{"formula": "Ag3AuO24Ru2S6", "sg": "P-1, #2", "xc": "r2SCAN", "volume per atom [Å^3/atom]": 13.0}
{"formula": "Li2Mg3Ge2Se8", "sg": "P21", "xc": "the study of doping limits (r²SCAN, against HSE06's band edges)", "n-type Fermi-level pinning position below the conduction band edge [eV]": 0.59, "p-type doping limit relative to the valence band maximum [eV]": 1.12, "lower of the n-type and p-type doping limits [eV]": 0.59}
{"formula": "RhZr2Te6", "sg": "C2/m", "xc": "r2SCAN", "magnetic moment per atom [μB per atom]": 0.00}
{"formula": "Ti2Fe4BeAl", "sg": "P4/mmm", "xc": "r2SCAN", "volume per atom [Å^3/atom]": 12.4}
{"formula": "Ba4Cu3Si", "sg": "Amm2", "case": "(001) surface", "xc": "r2SCAN", "surface energy [J/m2]": 0.27}
{"formula": "AlCuSc2", "sg": "Fm-3m, #225", "xc": "r2SCAN", "bulk modulus B [GPa]": 87}
{"formula": "Te5Th4", "sg": "I4/m, #87", "xc": "r2SCAN", "calculated band-gap energy [eV]": 0.00}
{"formula": "Ni6PtSi", "sg": "Fm-3m, #225", "xc": "r2SCAN", "volume per atom [Å^3/atom]": 11.2}
{"formula": "CoNNi6", "sg": "R-3, #148", "xc": "r2SCAN", "magnetic moment per atom [μB per atom]": 0.00}
{"formula": "Al2CaNi", "sg": "Cmcm, #63", "case": "(010) surface plane, NSP calculation", "xc": "r2SCAN", "surface energy [J/m2]": 0.91}
{"formula": "MnNiAl2", "sg": "P-3m1", "experimental value": "Ni0.5Mn0.5Al (alloy, Pm-3m): saturation moment per atom 0.385 μB (4 K, vibrating sample magnetometry)", "xc": "r2SCAN", "magnetic moment per atom [μB per atom]": 0.00}
{"formula": "Ni2Sn", "sg": "P4/nmm", "xc": "r2SCAN", "density [g/cm³]": 9.21, "formation energy with respect to competing phases [meV atom⁻¹]": 91}
{"formula": "Ba2H4Pd", "sg": "Pnma, #62", "xc": "r²SCAN+rVV10", "volume per atom [Å^3/atom]": 17.4}
{"formula": "Cu5MnSn2", "sg": "Amm2, #38", "xc": "r2SCAN", "bulk modulus B [GPa]": 112}
{"formula": "AgBO2", "sg": "I-42d, #122", "xc": "HSE06+D3", "magnetic moment per atom [μB per atom]": 0.00}
{"formula": "M'-type LuO4Ta", "xc": "HSE06", "calculated band-gap energy [eV]": 5.78}